First-principles data

HSE06@PBE predicts that Sn2ZrGeS4Se4 (C2) has a calculated energy band gap of 2.41 eV.
HSE06@PBE predicts that ferroelectric lithium metaniobate (R3c) (starting from the monoclinic Cc structure) has a calculated energy band gap of 5.45 eV. As measured, it has an optical gap of 3.83 eV (optical absorption).
HSE06@PBE predicts that a two-dimensional crystal of Sb$_2$AsPO$_8$ has a calculated energy band gap of 5.01 eV.
r2SCAN meta-GGA gives rhombohedral lutetium orthoaluminate (LuAlO$_3$) (R3m) a calculated energy band gap of 4.24 eV.
DFT (PBEsol) predicts that Li2BaSrCl6 (P4/mmm) has a calculated energy band gap of 4.15 eV.
PW91 gives monoclinic HfMo$_2$N$_3$ (Cm) a calculated energy band gap of 0.00 eV.
r2SCAN+rVV10 gives rhombohedral GeBi$_2$SeTe$_3$ (R3m) a calculated energy band gap of 0.00 eV.
r2SCAN meta-GGA predicts that monoclinic SnWO$_5$ (Pm) ((001) plane strained biaxially by +1.6%, remaining dimensions unchanged) has a calculated energy band gap of 1.00 eV.